Simulation summary

formula	symmetry	system	observed	functional	remark	result
vanadium monoselenide (VSe)	P6$_3$/mmc	uniaxial strain ∥ [0001]: +1%	-	SCAN	not the ground state	largest local magnetic moment (spin contribution) 2.653 μ_B
CsScMnCl6	P312	-	-	TASK	-	largest local magnetic moment (spin contribution) 4.640 μ_B
TaFeSrBaO$_6$	F$\bar{4}$3m	-	-	AK13	not the ground state	largest local magnetic moment (spin contribution) 4.135 μ_B
SnCr$_2$MgO$_6$	R3	-	-	AM05	-	largest local magnetic moment (spin contribution) 2.884 μ_B
MnHfF6	R-3	on the lattice of MnTiF6	-	hybrid DFT (HSE06)	-	largest local magnetic moment (spin contribution) 4.470 μ_B
vanadium(II) chloride (VCl$_2$)	C2/m	[010]–[001] shear strain: +4.5%	-	LDA (VWN)	-	largest local magnetic moment (spin contribution) 2.405 μ_B
BiCr$_2$AgBr$_8$	I422	-	-	DFT (r2SCAN)	not the ground state; doubtful: two programs disagree under PBEsol	largest local magnetic moment (spin contribution) 3.682 μ_B
ilmenite-type sodium manganese trichloride	-	(11$\bar{2}$0) biaxial strain, ε = +1.5%	-	hybrid DFT (HSE06)	-	largest local magnetic moment (spin contribution) 4.628 μ_B; E$_{strained}$ − E$_{unstrained}$ 1.457 meV/atom; average in-plane stress (σ$_{xx}$ + σ$_{yy}$)/2 (tensile > 0) 0.639 GPa
α-oxygen	-	at 3 GPa	-	r²SCAN+D3(BJ)	-	largest local magnetic moment (spin contribution) 0.832 μ_B
CuZnBa$_4$O$_6$	C2/m	-	-	hybrid DFT (HSE06)	-	largest local magnetic moment (spin contribution) 0.650 μ_B
La$_2$TmO$_4$I	P4/mmm	-	-	DFT (r2SCAN)	-	largest local magnetic moment (spin contribution) 1.922 μ_B
CuKCs$_2$F$_6$ double perovskite	-	-2.4% equibiaxial strain in (111), other strain components zero	-	DFT-PBEsol	-	largest local magnetic moment (spin contribution) 1.125 μ_B; E$_{strained}$ − E$_{unstrained}$ 6.004 meV/atom; average in-plane stress (σ$_{xx}$ + σ$_{yy}$)/2 (tensile > 0) -2.415 GPa
HfCrSi2C4	P3m1	on the lattice of HfMoSi2C4	-	HISS	-	largest local magnetic moment (spin contribution) 2.331 μ_B
CoInO4	P21/c	-	-	hybrid DFT (HSE06)	-	largest local magnetic moment (spin contribution) 0.750 μ_B
CsNdS2	P63/mmc	+3% biaxial strain in the (0001) plane	-	DFT (r2SCAN)	-	largest local magnetic moment (spin contribution) 3.028 μ_B; E$_{strained}$ − E$_{unstrained}$ 14.05 meV/atom; average in-plane stress (σ$_{xx}$ + σ$_{yy}$)/2 (tensile > 0) 2.325 GPa
C$_2$CuN$_2$S$_2$	P2$_1$/c	-	C2CuN2S2 (P-1): ordered moment 0.3 μB (for Cu, at 1.4 K, by neutron diffraction, on a powder)	DFT (LDA)	-	largest local magnetic moment (spin contribution) 0.000 μ_B
CrSbF$_6$	R$\bar{3}$	[1$\bar{1}$00]–[0001] shear strain: +3%	-	DFT (r2SCAN)	doubtful: it relaxed to a cell whose proportions differ from the given one's by over 8%	largest local magnetic moment (spin contribution) 2.558 μ_B; E$_{strained}$ − E$_{unstrained}$ 1.618 meV/atom; σ$_{shear}$ 1.207 GPa
RuLa$_2$KO$_6$	C2/m	-	-	BLYP	not the ground state	largest local magnetic moment (spin contribution) 1.863 μ_B
Ga$_3$AlFe$_2$	C2	-	-	DFT-PBEsol	-	largest local magnetic moment (spin contribution) 0.495 μ_B
Mg2Mn2S3Se	R3m	-	-	r²SCAN+rVV10	not the ground state	largest local magnetic moment (spin contribution) 4.417 μ_B
Fe$_2$Pb$_2$OS$_2$F$_2$	I4/mmm	(001) biaxial strain, ε = -1%	-	hybrid DFT (HSE06)	-	largest local magnetic moment (spin contribution) 3.467 μ_B; E$_{strained}$ − E$_{unstrained}$ 1.982 meV/atom; average in-plane stress (σ$_{xx}$ + σ$_{yy}$)/2 (tensile > 0) -1.912 GPa
Mn$_6$SSe$_2$Te$_3$	Pm	-	-	hybrid DFT (HSE06)	not the ground state	largest local magnetic moment (spin contribution) 4.557 μ_B
FeLiBr$_4$	Cmmm	-	-	rSCAN	-	largest local magnetic moment (spin contribution) 3.855 μ_B
MnCd$_2$S$_3$	P6$_3$mc	(11$\bar{2}$0) biaxial strain, ε = +1%	-	hybrid DFT (HSE06)	not the ground state	largest local magnetic moment (spin contribution) 4.539 μ_B; E$_{strained}$ − E$_{unstrained}$ 1.279 meV/atom; average in-plane stress (σ$_{xx}$ + σ$_{yy}$)/2 (tensile > 0) 0.841 GPa